| Crystal | Space group | System | Functional | Remark | Volume [Å³/atom] | lab value |
|---|---|---|---|---|---|---|
| zirconium titanium silicide (ZrTiSi$_{4}$) | C2/m | (010) in-plane biaxial strain of -1% | PET-MAD-S 1.6 (machine-learned potential) | - | 15.3 | - |
| Si3Ge5 | P-43m | - | RPBE | - | 23.0 | - |
| Ti-Ag-Al compound Ti$_{2}$AgAl$_{5}$ | P2 | - | PET-OMAD-S (machine-learned potential) | - | 16.1 | - |
| HfTiSi2 | P21/m | -0.8% biaxial strain in the (001) plane | CHGNet 0.3.0 (machine-learned potential) | - | 16.1 | - |
| magnesium cadmium zinc oxide (MgCdZn$_{2}$O$_{4}$) | P1 | - | MACE-MPA-0 (machine-learned potential) | - | 14.0 | - |
| strontium zirconium titanium oxide (Sr$_{2}$ZrTiO$_{6}$) | P4mm | - | rigid-ion Morse (force field) | doubtful | 13.3 | - |
| Ga5AlAs5Sb | P3m1 | - | DFT (r2SCAN) | - | 23.8 | - |
| zirconium titanium tin telluride (ZrTiSn$_{2}$Te$_{8}$) | P2/m | (100) in-plane biaxial strain of +1.6% | PBE+D3(BJ) | - | 29.9 | - |
| oP10-iron tetraboride | - | (100) in-plane biaxial strain of -0.8% | DFT (LDA) | - | 6.8 | unstrained FeB4 (Pnnm): volume = 7.28 Å³/atom (diffraction) |
| W-Mo-Al compound WMoAl$_{10}$ | P312 | (0001) in-plane biaxial strain of +2% | PET-OMAD-S (machine-learned potential) | - | 15.6 | - |
| C54 TiSi2 | Fddd | at 12 GPa | WC | - | 13.0 | TiSi2 (Fddd) at ambient pressure: volume = 14.14 Å³/atom (diffraction) |
| B1 rubidium chloride | - | - | PET-OMat-S+D3(BJ) (machine-learned potential) | - | 35.8 | volume = 35.60 Å³/atom (diffraction) |